Computed values

formula; space group; theory; result; measured
monoclinic SnGa6Te10; #5; r²SCAN+rVV10; compression modulus 23 GPa; SnGa6Te10 (P3121): bulk modulus = 21.6 GPa (polycrystal, 97% dense, 298 K, ultrasonic)
orthorhombic BeCd3O4; #31; HSE06 hybrid DFT; "calculated direct band gap 1.85 eV; calculated E_g (with SOC) 1.85 eV; D_calc 6.47 g/cc; energy relative to competing phases 75 meV per atom"; -